With HSE06, we obtain for Na2CaHfTe4 (P2/m, No. 10) (under 8 GPa) a lattice parameter a of 7.232 Å, a unit-cell edge length b of 4.102 Å, a cell length c of 7.295 Å, a crystal density of 6.263 g/cm^3, an average nearest-neighbour interatomic distance of 2.896 Å and a smallest first-neighbour distance of hafnium of 2.830 Å.
Calculations on FeB-type HfSi with r2SCAN yield a lattice parameter a of 6.866 Å, a unit-cell edge length b of 3.773 Å, a cell length c of 5.225 Å, a crystal density of 10.14 g/cm^3, an average nearest-neighbour interatomic distance of 2.577 Å and a mean separation ⟨d⟩ between silicon and its 9 closest neighbors of 2.681 Å. When it is measured, a = 6.889, b = 3.772, c = 5.223 Å (diffraction, on the paper's own axes) and the density is 10.27 g/cm³ (FeB type).
With r2SCAN, we obtain for TiAl (Pmma, No. 51) a lattice parameter a of 4.610 Å, a unit-cell edge length b of 2.855 Å, a cell length c of 4.869 Å, a crystal density of 3.879 g/cm^3 and an average nearest-neighbour interatomic distance of 2.797 Å. Experimentally, it has b = 2.8, c = 4.9 Å (selected-area electron diffraction, on the paper's own axes). Experimentally, TiAl (P4/mmm) has a density of 3.91 g/cm³.
With r2SCAN, we obtain for ordered Sn0.25Si0.25Ge0.5 (R3m, No. 160) (under 1 GPa) a lattice parameter a of 4.102 Å, a cell length c of 20.19 Å, a crystal density of 4.944 g/cm^3, an average nearest-neighbour interatomic distance of 2.450 Å, a smallest first-neighbour distance of tin of 2.565 Å and a maximum first-shell bond length around tin of 2.639 Å.
With r2SCAN, we obtain for BaHgZn2Ga (Imm2) (at 2 GPa) a lattice parameter a of 4.577 Å, a unit-cell edge length b of 4.623 Å, a cell length c of 10.70 Å, a crystal density of 7.898 g/cm^3, an average nearest-neighbour interatomic distance of 2.789 Å and a mean distance d_avg of the 4 nearest atoms from the Hg site of 2.691 Å.
With r2SCAN, we obtain for KCaClBr2 (Cmcm, No. 63) a lattice parameter a of 4.252 Å, a unit-cell edge length b of 14.09 Å, a cell length c of 10.23 Å, a crystal density of 2.973 g/cm^3, an average nearest-neighbour interatomic distance of 2.890 Å and a mean separation ⟨d⟩ between potassium and its 8 closest neighbors of 3.367 Å.
Calculations on CdAs2 (I4122, No. 98) with r2SCAN yield a lattice parameter a of 8.051 Å, a cell length c of 4.712 Å, a crystal density of 5.704 g/cm^3, an average nearest-neighbour interatomic distance of 2.537 Å and a mean separation ⟨d⟩ between cadmium and its 4 closest neighbors of 2.724 Å. Experimentally, it has a = 7.95, c = 4.67 Å (powder, X-ray diffraction) and a density of 5.88 g/cm³ (tetragonal).
Calculations on SiSe (P-1, No. 2) with rVV10 yield a lattice parameter a of 4.009 Å, a unit-cell edge length b of 4.746 Å, a cell length c of 6.582 Å, a crystal density of 3.372 g/cm^3, an average nearest-neighbour interatomic distance of 2.343 Å and a mean separation ⟨d⟩ between silicon and its 4 closest neighbors of 2.366 Å.
With r2SCAN, we obtain for RbPtO6I (P312, No. 149) (+1.6% (11-20) biaxial strain) a lattice parameter a of 5.238 Å, a cell length c of 6.511 Å, a crystal density of 5.476 g/cm^3, an average nearest-neighbour interatomic distance of 2.036 Å, a smallest first-neighbour distance of rubidium of 2.907 Å and a maximum first-shell bond length around rubidium of 2.915 Å.
Calculations on AgTaF6 (P42/mcm, No. 132) with r2SCAN yield a lattice parameter a of 5.009 Å, a cell length c of 9.375 Å, a crystal density of 5.688 g/cm^3 and an average nearest-neighbour interatomic distance of 1.970 Å. Experiment gives AgTaF6 (P42/mcm) a = 4.995 Å (single crystal, single-crystal X-ray diffraction).
Calculations on Sr2RuH6 (Fm-3m, No. 225) with r2SCAN yield a lattice parameter a of 7.591 Å, a crystal density of 4.287 g/cm^3, an average nearest-neighbour interatomic distance of 1.933 Å and a mean separation ⟨d⟩ between strontium and its 12 closest neighbors of 2.690 Å. In the lab, it shows a = 7.6 Å (fluorite-type metal lattice, X-ray powder diffraction) and a density of 4.25 g/cm³ (fluorite-type metal lattice).
With r2SCAN, we obtain for ordered GaP0.5As0.5 (C2/m, No. 12) a lattice parameter a of 13.18 Å, a unit-cell edge length b of 3.926 Å, a cell length c of 6.801 Å, a crystal density of 4.701 g/cm^3, an average nearest-neighbour interatomic distance of 2.355 Å and an angle β between the conventional lattice vectors a and c of 99.86 °.
Calculations on CaZnAs (C2/m) with r2SCAN yield a lattice parameter a of 10.03 Å, a unit-cell edge length b of 4.214 Å, a cell length c of 6.535 Å, a crystal density of 4.407 g/cm^3, an average nearest-neighbour interatomic distance of 2.678 Å and a mean separation ⟨d⟩ between zinc and its 4 closest neighbors of 2.594 Å.
With PBEsol, we obtain for CsCl-type ScRh a lattice parameter a of 3.187 Å, a crystal density of 7.584 g/cm^3 and an average nearest-neighbour interatomic distance of 2.760 Å. Experiment gives it a = 3.206 Å (experimental lattice constant quoted from earlier work).
With r2SCAN, we obtain for CsMg4P2As (P4/mmm, No. 123) a lattice parameter a of 4.412 Å, a cell length c of 10.67 Å, a crystal density of 2.935 g/cm^3 and an average nearest-neighbour interatomic distance of 2.736 Å.
With r2SCAN, we obtain for Ca4PbTe5 (I4/mmm, No. 139) (under 0.5 GPa) a lattice parameter a of 4.520 Å, a cell length c of 31.98 Å, a crystal density of 5.111 g/cm^3, an average nearest-neighbour interatomic distance of 3.179 Å, a smallest first-neighbour distance of tellurium of 3.168 Å and a maximum first-shell bond length around tellurium of 3.245 Å.